DFT results

K2Cd3Pb (space group #194) was studied in DFT (PBE), where its average volume per atom equals 31.9 Å³ per atom. Within r2SCAN+U, La2NiCoO6 (space group P21/c) is found to have an average volume per atom of 11.5 Å³ per atom. Rb2GeCl4 (space group I4/mmm) was studied in DFT (r2SCAN), where its average volume per atom equals 31.8 Å³ per atom. HfGa3 (space group #221) (without spin polarization) was studied in DFT (PBE), where its average volume per atom equals 17.4 Å³ per atom. In experiments on HfGa3 (I4/mmm), the volume is 17.01 Å³/atom (diffraction). Li3AlF6 (space group #12) was studied in DFT (r2SCAN), where its average volume per atom equals 9.5 Å³ per atom. Within DFT (r2SCAN), LuAl (space group Pm-3m) is found to have an average volume per atom of 21.3 Å³ per atom. K2MgBr4 (space group #139) was studied in DFT (r2SCAN), where its average volume per atom equals 32.6 Å³ per atom. Within r2SCAN+rVV10, NaAg2Sb (space group #122) is found to have an average volume per atom of 26.6 Å³ per atom. GaO(OH) (space group #8) was studied in DFT (r2SCAN), where its average volume per atom equals 8.0 Å³ per atom. Experiment gives GaO(OH) (Pnma) a volume of 8.21 Å³/atom (303 K, diffraction). ZnGeP2 (space group #115) was studied in r2SCAN+rVV10, where its average volume per atom equals 19.7 Å³ per atom. Experimentally, ZnGeP2 (I-42d) has a volume of 20.05 Å³/atom (diffraction). Within DFT (r2SCAN), TlV4O10 (space group #12) is found to have an average volume per atom of 13.5 Å³ per atom. Experiment gives it a volume of 13.49 Å³/atom (diffraction). Li2Al2SeSCl4 (space group #3) was studied in r2SCAN+rVV10, where its average volume per atom equals 23.6 Å³ per atom. Within r2SCAN+U, LiCo2O3 (space group C2/m) is found to have an average volume per atom of 8.6 Å³ per atom. Cs2Co2O5 (space group #166) was studied in r2SCAN+U, where its average volume per atom equals 19.0 Å³ per atom. NaLuS2 (space group #166) was studied in r2SCAN+rVV10, where its average volume per atom equals 21.3 Å³ per atom. In experiments on it, the volume is 21.69 Å³/atom (300 K, diffraction). Mn2VBr6 (space group #10) was studied in r2SCAN+rVV10, where its average volume per atom equals 25.3 Å³ per atom.